Formula & Space group & Case & Theory & Remark & Computed VBM–CBM gap [eV] & measured \\
\hline
ZrSnO4 & C2/c & (110) surface, 9.2 Å film & HISS & - & 5.28 & - \\
Y3PTe2 & - & (10-10)-oriented slab, about 11 Å thick (on the ordered crystal's own axes), with Se for the outermost Te & HISS & - & 0.00 & - \\
β-lead(IV) oxide & P4_2/mnm & (100) surface plane, 12.5 Å film & HSE06 & - & 0.87 & bulk PbO2 (β, P42/mnm): optical gap 1.7 eV \\
Zr3Mn2Au & P4/mmm & - & HSE06 & - & 0.00 & - \\
tricopper silicide (Cu3Si) & P6_3/mmc & (0001) surface plane, 10.2 Å film & HSEsol & - & 0.00 & - \\
Al5Cu2NiIr2 & Amm2 & (010) surface plane, 8.3 Å film & HISS & - & 0.00 & - \\
CuAu-ordered copper indium disulfide & - & - & LDA & - & 0.00 & CuInS2 (chalcopyrite, I-42d): band gap 1.53 eV (single crystal, 300 K, spectroscopic ellipsometry) \\
RuAl2 & Fddd & (100) surface, 10.6 Å film & HSE06 & - & 0.00 & bulk RuAl2 (Fddd): band gap 0.3 eV (polycrystal, 95% dense, Arrhenius fit of resistivity above 500 K) \\
Sc2ZnAl3 & P63/mmc & (10-10) surface, 9.2 Å film & HSE06 & - & 0.00 & - \\
Na4Ba4Se3SF4 & I4mm & - & GGA-PBEsol & - & 2.86 & - \\
La3B2N4 & - & (100)-oriented slab, about 7 Å thick & HSE06 & - & 0.00 & - \\
SbSe & C2/m & isolated sheet, 1 layer & HSE06+D3(BJ) & doubtful & 0.38 & - \\
VNa2KSe4 & I-42m & (100) surface plane, 3.7 Å film & HSE06 & - & 2.30 & - \\
TaN & P-62m & (10-10) surface, 12.0 Å film & r²SCAN & - & 0.00 & bulk TaN (ε, hexagonal, P-62m): band gap 0 eV (a metal, no gap) \\
YCo2Ge2 & P4/nmm & (100) surface, 6.0 Å film & HSE06 & - & 0.00 & - \\
Sn2SrCs2S4 & C2/m & (110) surface plane, 7.9 Å film & r²SCAN & - & 1.76 & - \\
Cu2NiCo & R-3m & (11-20) surface plane, 7.4 Å film & HSE06 & - & 0.00 & - \\
AlNi2Si3 & C222_1 & - & HSEsol+SOC & - & 0.00 & - \\
ZrGe3 & - & (001)-oriented slab, about 10 Å thick & HISS & - & 0.00 & - \\
Sr2P2O7 & C2/m & (110) surface, 5.7 Å film & GGA-PBEsol & - & 3.92 & - \\
PtSnTiS4Se2 & Cm & - & LDA & - & 0.60 & - \\
ordered Ba0.75Sr0.25 & C2/m & (100) surface plane, 9.2 Å film & r²SCAN+D3(BJ)+SOC & - & 0.00 & - \\
WTaN & P31m & (10-10) surface plane, 9.0 Å film & r²SCAN+D3(BJ)-ATM & - & 0.00 & - \\
MgLaPd2Ge2 & - & (10-10) film, about 8 Å thick (on the ordered crystal's own axes), with Pt for the outermost Pd & GGA-PBEsol & - & 0.00 & - \\
Ga4NiTi5 & P4/mmm & - & HISS & - & 0.00 & - \\
double perovskite IrZnLa2O6 & - & (010) surface plane, 11.5 Å film & HSE12s & - & 1.85 & - \\
Mo2V9 & C2/m & (110) surface plane, 11.9 Å film & HSE06 & - & 0.00 & - \\
t-tellurium & - & (0001) surface plane, 15.9 Å film & HSEsol & - & 0.00 & bulk Te (P3121): band gap 0.34 eV (crystalline Te) \\
Ga2PtCa & Cmcm & - & HSE06 & - & 0.00 & - \\
GaNiSc2 & P4/mmm & (110) surface plane, 4.5 Å film & HSE06 & - & 0.00 & - \\
silver metaborate (AgBO2) & I-42d & (110) surface plane, 8.2 Å film & r²SCAN & - & 1.92 & - \\
Lu2Si2O7 & P21/c & (010) surface, 10.6 Å film & r²SCAN & - & 4.62 & bulk Lu2Si2O7 (C2/m): optical gap 7.15 eV (10 K, exciton peak in synchrotron VUV luminescence excitation) \\